Computed values

* zirconium tantalum silicide (ZrTa₃Si₂) (space group Pmc2₁, No. 26), +3% biaxial strain in (001), no Poisson relaxation: optB88-vdW calculated Eg 0.0 eV
* wurtzite ZnO (space group P63mc), +1.5% biaxial strain in the (0001) plane, other dimensions held: HSE06@PBE calculated Eg 2.4 eV [measured: unstrained ZnO (wurtzite, P63mc): band gap = 3.37 eV]
* Bi3SbSe3Te3 (space group Cm), +3% biaxial strain in the (001) plane, other dimensions held: HSE06@PBE calculated Eg 0.9 eV
* Co3Ni3Cd2C2 (space group P4mm), +1.5% biaxial strain in the (110) plane: TPSS calculated Eg 0.0 eV
* orthorhombic SiSe₂ (space group Ibam, No. 72), (100) biaxial strain, ε = +1%: HSE06@PBE calculated Eg 2.6 eV [measured: unstrained SiSe2 (phase not stated): band gap = 2.4 eV]
* Ga2AlAs3 (space group I-4m2), +3% uniaxial strain along [110]: HSE06@PBE calculated Eg 1.1 eV
* GaSc5N6 (space group Amm2), -1.5% biaxial strain in the (001) plane: DFT (LDA) calculated Eg 0.6 eV
* Pb₃S₂Se (space group P3̄m1, No. 164), (0001) biaxial strain, ε = +1.6%: DFT (LDA) calculated Eg 0.0 eV
* AlB2As3 (space group Fmm2): DFT (LDA) calculated Eg 0.0 eV
* ordered Mg₀.₂₅Zn₀.₇₅O (space group Pm, No. 6), (010) biaxial strain, ε = +1.5%: GLLB-SC calculated Eg 2.9 eV [measured: Mg0.25Zn0.75O (alloy, wurtzite, P63mc): band gap = 3.8 eV (film, 300 K, optical absorption)]
* SnSi4C5 (space group P3m1), +2% uniaxial strain along [0001]: GLLB-SC calculated Eg 1.7 eV
* GeSi₂O₆ (space group C222, No. 21): PBE0@PBE calculated Eg 7.3 eV
* strontium tin molybdenum oxide (SrSnMoO₆) (space group P312, No. 149): HSE06@PBE calculated Eg 3.8 eV
* AlGaNAs (space group P3m1, No. 156), (0001) biaxial strain, ε = -2.4%: DFT (r2SCAN) calculated Eg 0.0 eV
* ordered In₀.₅Ga₀.₅N (space group P4̄m2, No. 115), +1% biaxial strain in (001), no Poisson relaxation: GW (G₀W₀@PBE) calculated Eg 0.8 eV [measured: In0.5Ga0.5N (alloy, wurtzite, P63mc): band gap = 1.75 eV (film, 295 K, optical absorption)]
* HfZrGeN (space group R3m, No. 160), uniaxially strained by -1.5% along [0001]: DFT (LDA) calculated Eg 0.0 eV
* PbCrO3 (space group Pm-3m): hybrid DFT (HSE06) (remark: not the ground state) calculated Eg 0.0 eV
* zinc hafnium oxide (ZnHfO₃) (space group Cm, No. 8): DFT-PBE calculated Eg 2.6 eV
* LiInTe2 (space group P3m1), +2.25% biaxial strain in the (0001) plane, other dimensions held: PW91 calculated Eg 0.0 eV [measured: unstrained LiInTe2 (tetragonal, I-42d): band gap = 1.5 eV (direct)]
* spinel CdLu₂S₄: HSE06@PBE calculated Eg 2.1 eV [measured: band gap = 2.5 eV (powder, 300 K, optical)]
* ordered Ga₀.₅Al₁.₅O₃ (space group R32, No. 155): HSE06@PBE calculated Eg 6.3 eV [measured: Ga0.5Al1.5O3 (alloy, R-3c): band gap = 7.88 eV (film, XPS energy-loss onset)]
* demicheleite-(I) (BiSI): DFT (LDA) calculated Eg 1.6 eV [measured: band gap = 1.5 eV (powder, room-temperature diffuse reflectance)]
* FeLiPO₄ (space group Pnma, No. 62): hybrid DFT (HSE06) (remark: not the ground state) calculated Eg 4.1 eV
* lithium germanide (Li₁₃Ge₅) (space group P3̄m1, No. 164): DFT (LDA) calculated Eg 0.0 eV